LDA run on ZnGeO₂ (Cmc2₁), external pressure of 4.5 GPa finished: computed band-gap energy = 1.36 eV
EAM (force field) run on dhcp palladium finished: volume per atom = 14.7 Å^3/atom; vs experiment: Pd (Fm-3m): volume = 14.75 Å³/atom (diffraction)
HSE06@PBE run on InGaAlAs3 (Imm2) finished: computed minimum direct band gap = 1.213 eV
WC run on IrCoCuAl (F-43m) finished: volume per atom = 12.3 Å^3/atom
LDA run on Pb₆C₅Ge (P3m1) finished: electronic density of states near the Fermi level (within about 0.4 eV) = 0.180 states/eV per atom
PET-OMat-S (machine-learned potential) run on VNbC₂ (P-6m2) finished: bulk elastic modulus = 284 GPa
PBE run on NaYBi (I4/mmm) finished: unit cell dimension a = 4.489 Å, c = 17.61 Å, calculated density = 6.006 g/cm3, mean nearest-neighbour distance = 3.160 Å, min. Bi–1NN distance = 3.154 Å, largest Bi–ligand distance in the first coordination shell = 3.412 Å
PET-OMat-S+D3(BJ) (machine-learned potential) run on WMoSe₂Te₂ (P-6m2), ε_biax = +1.5% in the (0001) plane finished: volume per atom = 22.4 Å^3/atom
SCAN run on Sn2TiGeS4Se4 (C2) finished: hole eff. mass (directional harmonic avg.) = 0.802 mₑ
HSE06 run on TiPtS₄ (C2/m) finished: computed minimum direct band gap = 1.271 eV
r2SCAN run on Rb6SbPTe8 (Amm2) finished: hole eff. mass (directional harmonic avg.) = 1.465 mₑ
r2SCAN run on cubic germanium monotelluride finished: volume per atom = 26.4 Å^3/atom; vs experiment: volume = 26.81 Å³/atom (diffraction)